First-principles data

Calculations on La6AlInN2 in Fm-3m with DFT-LDA yield an average DOS within approximately ±0.4 eV of the Fermi level of 0.599 states/eV per atom. With revTPSS, we obtain for CdAgSb in F-43m, No. 216 an average DOS within approximately ±0.2 eV of the Fermi level of 0.308 states/eV per atom and a mean Fermi velocity ⟨vF⟩ of 9.067 10⁵ m/s. Calculations on hcp Hf in P63/mmc (at 1.5 GPa) with WC yield an average DOS within approximately ±0.2 eV of the Fermi level of 0.794 states/eV per atom and a mean Fermi velocity ⟨vF⟩ of 3.508 10⁵ m/s. Calculations on antiperovskite potassium auride oxide with MACE-MPA-0+D3(BJ) (machine-learned potential) yield a cell volume per atom of 27.6 Å³ per atom. As measured, K3AuO (Pm-3m) has a volume of 28.78 Å³/atom (diffraction). Calculations on Cu2RhPt in P4mm with r2SCAN meta-GGA yield a Debye temperature from elastic constants of 338.8 K. With PBE+D3, we obtain for wurtzite gallium nitride in P6₃mc, No. 186 (-0.8% biaxial strain in the (11-20) plane) an elastic strain energy of 1.803 meV per atom and an average in-plane stress (σxx + σyy)/2 (tensile > 0) of -3.013 GPa. Calculations on ilmenite magnesium metastannate with LDA+U yield a cell volume per atom of 11.2 Å³ per atom. With GGA-PBE, we obtain for ordered Na₀.₅Li₀.₅H in P4/mmm, No. 123 a cell volume per atom of 11.4 Å³ per atom. With MACE-MPA-0 (machine-learned potential), we obtain for rock-salt titanium nitride (+3.6% uniaxial strain along [001]) a cell volume per atom of 9.8 Å³ per atom. When unstrained TiN (Fm-3m) is measured, the volume is 9.51 Å³/atom (diffraction). Calculations on In2GaN3 in I4/mmm with PET-OMAD-S (machine-learned potential) yield a cell volume per atom of 11.7 Å³ per atom. With DFT-LDA, we obtain for SrGaGeH in P3m1, No. 156 a cell volume per atom of 17.8 Å³ per atom. With DFT-LDA, we obtain for D022 TiAl3 in I4/mmm (+1.6% uniaxial strain along [001], other dimensions held) an average DOS within approximately ±0.2 eV of the Fermi level of 0.398 states/eV per atom, a mean Fermi velocity ⟨vF⟩ of 4.941 10⁵ m/s, an elastic strain energy of 2.769 meV per atom and an applied uniaxial stress (σ > 0 for tension) of 3.789 GPa.